Simulation summary

GGA-PBEsol gives InSc2AlN4 (P-4m2) an elastic constant C33 of 168.5 GPa, an elastic constant C44 of 65.56 GPa, a Poisson's ratio (Hill average) of 0.359, a longitudinal speed of sound in a polycrystal of 7.018 km/s, a transverse speed of sound in a polycrystal of 3.294 km/s and an elastic Debye temperature of 463.4 K.
GGA-PBE gives In$_{2}$AlP$_{3}$ (I$\bar{4}$m2, No. 119) an elastic constant C33 of 97.26 GPa, an elastic constant C44 of 46.39 GPa, a Poisson's ratio (Hill average) of 0.273, a Vickers hardness (empirical estimate) of 5.399 GPa, a longitudinal speed of sound in a polycrystal of 5.375 km/s and a transverse speed of sound in a polycrystal of 3.002 km/s.
GGA-PBE gives 2H-silicon carbide (P6$_{3}$mc, No. 186) (B4-type starting model) an elastic constant C33 of 531.7 GPa, an elastic constant C44 of 149.8 GPa and an energy relative to the P63mc structure of 3.66 meV/atom.
GGA-PBE predicts that BaLaNi$_{2}$O$_{6}$ (P4/mmm, No. 123) has an elastic constant C33 of 246.2 GPa and an elastic constant C44 of 82.54 GPa.
Experimentally, AuAl2 (CaF2 type, Fm-3m) has a Debye temperature of 297 K (calorimetric, from 1.4-4.2 K heat capacity, low-temperature calorimetry). GGA-PBEsol predicts that purple gold (AuAl$_{2}$) (P$\bar{3}$m1, No. 164) has an elastic constant C33 of 253.2 GPa, an elastic constant C44 of 75.82 GPa, a Poisson's ratio (Hill average) of 0.307, a longitudinal speed of sound in a polycrystal of 4.410 km/s, a transverse speed of sound in a polycrystal of 2.327 km/s and an elastic Debye temperature of 303.1 K.
Experimentally, WSe2 (2H, P63/mmc) has a C33 of 52.1 GPa (few layers, 300 K, Raman spectroscopy with linear chain analysis) and a C44 of 18.6 GPa (few layers, 300 K, Raman spectroscopy with linear chain analysis). GFN1-xTB (tight binding) predicts that 2H-tungsten diselenide has an elastic constant C33 of 77.27 GPa, an elastic constant C44 of 17.53 GPa and a Poisson's ratio (Hill average) of 0.207.
GGA-PBEsol predicts that NaBiSe$_{2}$ (R$\bar{3}$m, No. 166) has an elastic constant C33 of 50.31 GPa, an elastic constant C44 of 22.57 GPa, a Poisson's ratio (Hill average) of 0.254, a longitudinal speed of sound in a polycrystal of 3.310 km/s, a transverse speed of sound in a polycrystal of 1.900 km/s and an elastic Debye temperature of 211.0 K.
PW91 predicts that chalcopyrite MgSiAs2 (I-42d) has an elastic constant C33 of 68.95 GPa, an elastic constant C44 of 41.27 GPa, a Poisson's ratio (Hill average) of 0.293, a longitudinal speed of sound in a polycrystal of 5.316 km/s, a transverse speed of sound in a polycrystal of 2.878 km/s and an elastic Debye temperature of 329.3 K.
GGA-PBEsol predicts that Sr$_{2}$PbTiO$_{6}$ (P4/mmm, No. 123) has an elastic constant C33 of 283.2 GPa and an elastic constant C44 of 68.23 GPa.
GGA-PBE predicts that GeSi$_{3}$ (P$\bar{4}$m2, No. 115) has an elastic constant C33 of 141.1 GPa and an elastic constant C44 of 70.73 GPa.
GGA-PBE predicts that TiCu (P63/mmc) has an elastic constant C33 of 162.7 GPa, an elastic constant C44 of 32.06 GPa and a largest spin moment on one atom of 0.540 μB.
GGA-PBEsol predicts that CaSrTa$_{2}$O$_{6}$ (P4/mmm, No. 123) has an elastic constant C33 of 420.9 GPa, an elastic constant C44 of 35.15 GPa, a Poisson's ratio (Hill average) of 0.342, a longitudinal speed of sound in a polycrystal of 6.227 km/s, a transverse speed of sound in a polycrystal of 3.051 km/s and an elastic Debye temperature of 436.1 K.